DFT results

According to r²SCAN, CsSnBrCl2 perovskite [No. 123] has a computed band gap of 0.5 eV. When CsSnBrCl2 (alloy, Pm-3m) is measured, the band gap is 2.42 eV (diffuse reflectance). According to PBE, CuAl2-type CrSb2 [I4/mcm] (no spin) has a computed band gap of 0.0 eV. Experiment gives CrSb2 (Pnnm) a band gap of 0.1 eV (single crystal, activated resistivity). At the LDA level, Sn2SSe [Amm2] shows a computed band gap of 0.4 eV. At the PET-OMAD-S (machine-learned potential) level, WMoO6 [Imma] shows a volume of 14 Å³ per atom.